Computed values

crystal & symmetry & case & method & result & experiment \\
\hline
MoSe$_4$W & - & isolated sheet, +1.2% uniaxial strain in its plane, at right angles to a shortest lattice vector & PBEsol & a-axis lattice constant 3.262 Å; lattice constant b 5.731 Å; avg. NN distance r$_{NN}$ 2.520 Å; vertical height h between the lowest and highest atoms 3.326 Å; shortest W–X distance (X in the first shell) 2.522 Å; longest W–X distance (X = first-shell neighbor) 2.526 Å & - \\
BiNaS$_2$ & R-3m & at 1.5 GPa & PBEsol & a-axis lattice constant 3.981 Å; lattice parameter c 19.85 Å; density 5.414 g/cm³; avg. NN distance r$_{NN}$ 2.818 Å; shortest S–X distance (X in the first shell) 2.804 Å; longest S–X distance (X = first-shell neighbor) 2.860 Å & - \\
CuO$_3$Zn$_2$ & R3 & at 5 GPa & PBEsol & a-axis lattice constant 5.491 Å; lattice parameter c 15.59 Å; density 5.931 g/cm³; avg. NN distance r$_{NN}$ 1.933 Å; average Cu-site bond length (4 nearest neighbors) 1.939 Å & - \\
LiNaS$_6$Ta$_2$ & Cmmm & - & r2SCAN & a-axis lattice constant 9.158 Å; lattice constant b 9.187 Å; lattice parameter c 4.834 Å; density 4.771 g/cm³; avg. NN distance r$_{NN}$ 2.506 Å & - \\
Hf$_2$O$_6$PbSr & Amm2 & - & PBEsol & a-axis lattice constant 4.134 Å; lattice constant b 8.173 Å; lattice parameter c 8.157 Å; density 9.012 g/cm³; avg. NN distance r$_{NN}$ 2.152 Å; shortest O–X distance (X in the first shell) 2.028 Å & - \\
Se$_4$SnZr & P-4m2 & - & PBEsol & a-axis lattice constant 4.582 Å; lattice parameter c 7.006 Å; density 5.936 g/cm³; avg. NN distance r$_{NN}$ 2.661 Å & - \\
phenacite-type Ge$_3$N$_4$ & - & +3% biaxial strain in the (0001) plane & PBE & a-axis lattice constant 8.373 Å; lattice parameter c 3.080 Å; density 4.865 g/cm³; avg. NN distance r$_{NN}$ 1.873 Å; shortest N–X distance (X in the first shell) 1.870 Å; longest N–X distance (X = first-shell neighbor) 1.907 Å & unstrained Ge3N4 (rhombohedral, R-3): density = 5.25 g/cm³ (pycnometry); unstrained Ge3N4 (β, P63/m): a = 8.032, c = 3.078 Å \\
HfS$_2$Se$_2$Sn & - & isolated sheet, +1% uniaxial strain along a shortest lattice vector & PBE & a-axis lattice constant 3.757 Å; lattice constant b 6.587 Å; avg. NN distance r$_{NN}$ 2.595 Å; vertical height h between the lowest and highest atoms 3.080 Å; shortest Sn–X distance (X in the first shell) 2.631 Å; longest Sn–X distance (X = first-shell neighbor) 2.793 Å & - \\
BiGaGe$_2$Te$_5$ & P3m1 & P3m1 order with 40% unlike pairs & rev-vdW-DF2 & a-axis lattice constant 4.200 Å; lattice parameter c 17.20 Å; density 6.712 g/cm³; avg. NN distance r$_{NN}$ 2.910 Å & - \\
C$_5$MoZr$_4$ & R-3m & +1.6% uniaxial strain along [0001] & r2SCAN & a-axis lattice constant 3.266 Å; lattice parameter c 40.77 Å; density 6.888 g/cm³; avg. NN distance r$_{NN}$ 2.310 Å; shortest Mo–X distance (X in the first shell) 2.244 Å; longest Mo–X distance (X = first-shell neighbor) 2.244 Å & - \\
CoNiSi$_4$ & C2/m & +1.5% uniaxial strain along [001] & PBE & a-axis lattice constant 12.60 Å; lattice constant b 3.788 Å; lattice parameter c 6.709 Å; density 4.842 g/cm³; avg. NN distance r$_{NN}$ 2.324 Å; shortest Si–X distance (X in the first shell) 2.316 Å & - \\
Fe$_2$IrOsTa$_4$ & R-3m & -1.2% uniaxial strain along [0001] & PBEsol & a-axis lattice constant 4.423 Å; lattice parameter c 21.31 Å; density 16.80 g/cm³; avg. NN distance r$_{NN}$ 2.654 Å; shortest Os–X distance (X in the first shell) 2.647 Å; longest Os–X distance (X = first-shell neighbor) 2.695 Å & - \\
S$_7$SeZn$_8$ & P3m1 & at 5 GPa & PBEsol & a-axis lattice constant 3.739 Å; lattice parameter c 24.48 Å; density 4.630 g/cm³; avg. NN distance r$_{NN}$ 2.283 Å; shortest Se–X distance (X in the first shell) 2.352 Å; longest Se–X distance (X = first-shell neighbor) 2.386 Å & - \\
Cu$_2$HgSiTe$_4$ & Fmm2 & - & r2SCAN & a-axis lattice constant 8.702 Å; lattice constant b 8.703 Å; lattice parameter c 11.84 Å; density 6.417 g/cm³; avg. NN distance r$_{NN}$ 2.596 Å & Cu2HgSiTe4 (stannite, I-42m): density = 6.551 g/cm³ (300 K, X-ray) \\
L12 HfRh$_3$ & - & - & r2SCAN & a-axis lattice constant 3.913 Å; density 13.51 g/cm³; avg. NN distance r$_{NN}$ 2.767 Å & a = 3.911 Å (Cu3Au type) \\
N$_3$NbTa$_2$ & P-6m2 & -1.6% uniaxial strain along [1-100] & PBE & a-axis lattice constant 2.923 Å; lattice parameter c 8.701 Å; density 12.68 g/cm³; avg. NN distance r$_{NN}$ 2.218 Å; shortest N–X distance (X in the first shell) 2.215 Å; longest N–X distance (X = first-shell neighbor) 2.241 Å & - \\
B$_2$Co$_5$Ta$_3$ & P4/mbm & - & PBE & a-axis lattice constant 8.403 Å; lattice parameter c 3.246 Å & - \\
Ag$_6$F$_{18}$Mn$_2$Ti & P-3m1 & - & PBE+U & a-axis lattice constant 9.925 Å; lattice parameter c 4.843 Å & - \\
N$_8$Si$_5$Zr & Pm & +3% biaxial strain in the (010) plane & PBE & a-axis lattice constant 8.064 Å; lattice constant b 2.970 Å; lattice parameter c 8.117 Å; density 3.329 g/cm³; avg. NN distance r$_{NN}$ 1.787 Å; shortest Si–X distance (X in the first shell) 1.726 Å & - \\
Co$_5$Cu & P-62m & +1.2% uniaxial strain along [1-100] & PBEsol & a-axis lattice constant 4.297 Å; lattice parameter c 3.992 Å; density 9.397 g/cm³; avg. NN distance r$_{NN}$ 2.450 Å; shortest Cu–X distance (X in the first shell) 2.460 Å; longest Cu–X distance (X = first-shell neighbor) 2.490 Å & - \\
SrAl2PbO6 & P4/mmm & at 6 GPa & r2SCAN & a-axis lattice constant 3.746 Å; lattice parameter c 7.384 Å; density 7.129 g/cm³; avg. NN distance r$_{NN}$ 2.009 Å; shortest Pb–X distance (X in the first shell) 2.569 Å; longest Pb–X distance (X = first-shell neighbor) 2.649 Å & - \\
MoO$_6$W & Amm2 & - & PBE & a-axis lattice constant 7.409 Å; lattice constant b 5.567 Å; lattice parameter c 5.610 Å; density 5.394 g/cm³; avg. NN distance r$_{NN}$ 1.787 Å; shortest O–X distance (X in the first shell) 1.727 Å & - \\
AlIn$_2$N$_2$P & Pm & - & PBEsol & a-axis lattice constant 6.224 Å; lattice constant b 3.548 Å; lattice parameter c 8.896 Å; density 5.343 g/cm³; avg. NN distance r$_{NN}$ 2.109 Å; conventional unit cell angle β 92.89 ° & - \\
HfO$_6$SnSr$_2$ & P4/mmm & at 9 GPa & LDA & a-axis lattice constant 5.625 Å; lattice parameter c 4.000 Å; density 7.458 g/cm³; avg. NN distance r$_{NN}$ 2.154 Å; shortest O–X distance (X in the first shell) 1.984 Å; longest O–X distance (X = first-shell neighbor) 2.000 Å & - \\
GeO$_4$Si & C222$_1$ & - & PBE & a-axis lattice constant 7.164 Å; lattice constant b 7.171 Å; lattice parameter c 7.111 Å; density 2.995 g/cm³ & - \\
AlCu & Pmmn & +2.4% biaxial strain in the (010) plane & PBE & a-axis lattice constant 2.945 Å; lattice constant b 3.589 Å; lattice parameter c 5.298 Å; density 5.369 g/cm³; avg. NN distance r$_{NN}$ 2.582 Å; shortest Al–X distance (X in the first shell) 2.582 Å & unstrained AlCu (η, C2/m): density = 5.31 g/cm³ \\
orthorhombic InS & - & - & PBEsol & a-axis lattice constant 4.357 Å; lattice constant b 10.70 Å; lattice parameter c 3.952 Å; density 5.294 g/cm³; avg. NN distance r$_{NN}$ 2.517 Å; shortest In–X distance (X in the first shell) 2.517 Å & a = 4.451, b = 10.65, c = 3.946 Å (orthorhombic, single crystal, 275 K, single-crystal X-ray diffraction, on the paper's own axes), density = 5.18 g/cm³ \\
Nb$_3$Ru$_4$Ti & Cmmm & -1% uniaxial strain along [100] & PBE & a-axis lattice constant 6.612 Å; lattice constant b 12.20 Å; lattice parameter c 3.081 Å; density 9.769 g/cm³; avg. NN distance r$_{NN}$ 2.680 Å; shortest Nb–X distance (X in the first shell) 2.739 Å & - \\
Cr$_3$STi$_3$ & Cm & +1.6% biaxial strain in the (010) plane & LDA & a-axis lattice constant 4.921 Å; lattice constant b 7.527 Å; lattice parameter c 5.074 Å; density 5.868 g/cm³; avg. NN distance r$_{NN}$ 2.291 Å; shortest Ti–X distance (X in the first shell) 2.379 Å & - \\
liberite (BeLi$_2$O$_4$Si) & - & - & PBEsol & a-axis lattice constant 4.701 Å; lattice constant b 4.943 Å; lattice parameter c 7.699 Å; density 2.695 g/cm³; avg. NN distance r$_{NN}$ 1.716 Å; conventional unit cell angle β 127.6 ° & a = 4.702 Å (single crystal, single-crystal X-ray diffraction, on the paper's own axes), density = 2.69 g/cm³ (liberite) \\
Bi$_2$I$_2$MnP$_2$ & R-3m & -1.5% biaxial strain in the (0001) plane & rev-vdW-DF2 & a-axis lattice constant 3.987 Å; lattice parameter c 41.36 Å; density 6.899 g/cm³; avg. NN distance r$_{NN}$ 2.871 Å; shortest P–X distance (X in the first shell) 2.661 Å; longest P–X distance (X = first-shell neighbor) 2.824 Å & - \\
Mn$_2$Sb$_2$Sc & P-3m1 & -2.4% biaxial strain in the (0001) plane & PBEsol & a-axis lattice constant 4.158 Å; lattice parameter c 6.942 Å; density 6.365 g/cm³; avg. NN distance r$_{NN}$ 2.649 Å; shortest Sc–X distance (X in the first shell) 2.910 Å; longest Sc–X distance (X = first-shell neighbor) 2.910 Å & - \\